DFT results

* Sn$_2$Re$_2$Se$_5$Te$_3$ [P3m1], at 2 GPa: r²SCAN+rVV10 calculated energy band gap 0.00 eV
* C4H10N2O4 [P212121]: HSE06+D3(BJ) calculated energy band gap 6.62 eV; vs experiment: optical gap = 5.1 eV (single crystal, UV-vis absorbance and diffuse reflectance edge)